First-principles data

We ran PET-OMat-S (machine-learned potential) on rhombohedral magnesium bismuth titanium sulfide (MgBi2TiS6) (R3, rhombohedral) and found that its G_VRH is 22.78 GPa, its Young's modulus E in the Hill approximation is 59.80 GPa, its elastic constant C11 is 91.73 GPa, its elastic constant C12 is 47.59 GPa, its elastic constant C13 is 34.20 GPa and its elastic constant C33 is 71.08 GPa.
When rhombohedral Zn2PbGeO6 (R3, rhombohedral) is calculated with DFT (PBE), the volumetric mass density is 7.356 g cm⁻³, the average nearest-neighbor distance is 1.984 Å, the unit-cell parameter a is 5.306 Å, the lattice parameter c is 14.07 Å and the mean Pb-site bond distance (CN = 6) is 2.232 Å.
We ran PET-OMAD-S (machine-learned potential) on monoclinic calcium zirconium cadmium antimonide (CaZrCd4Sb4) (P2/m, monoclinic) ((001) in-plane biaxial strain of -0.5%) (remark: doubtful: it relaxed to a cell whose proportions differ from the given one's by over 8%) and found that its average volume per atom is 26.3 Å³/atom.
When hexagonal ordered InSe0.5S0.5 (P-6m2, hexagonal) is calculated with PBE+D3(BJ), the elastic constant C13 is 13.58 GPa, the elastic constant C33 is 39.83 GPa, the elastic constant C44 is 9.47 GPa and the Poisson's ratio (Hill) is 0.277.
We ran r2SCAN meta-GGA on tetragonal ordered PbSe0.5Te0.5 (P4/mmm, tetragonal) and found that its wavenumber of the lowest-lying optical phonon at the Brillouin zone centre (negative if imaginary) is -49.17 cm-1.
We ran DFT (PBE) on spinel Sn3N4 (Fd-3m, cubic) (P = 6 GPa) (remark: doubtful) and found that its hole eff. mass (directional harmonic avg.) is 0.825 m_0.
We ran GW (G₀W₀@PBE) on CuAu-ordered GaP0.5As0.5 and found that its computed VBM–CBM gap is 1.65 eV. Measurements on GaP0.5As0.5 (alloy, F-43m) find a band gap of 2.0 eV (300 K).
We ran PBE+D4 on tetragonal In2BAlN4 (I-4, tetragonal) ((001) in-plane biaxial strain of -1%) and found that its average volume per atom is 11.1 Å³/atom.